Task: estimate the PBEsol result for perovskite KMgF3 (Pm-3m).
Answer: unit-cell edge length a 3.984 Å, ρ 3.160 g/cm3, ⟨dNN⟩ 2.157 Å and mean interatomic distance between magnesium and its 6 nearest neighbouring atoms 1.992 Å
When it is measured, a = 3.99 Å (diffraction) and the density is 3.151 g/cm³ (perovskite, single crystal, 298 K, bulk density).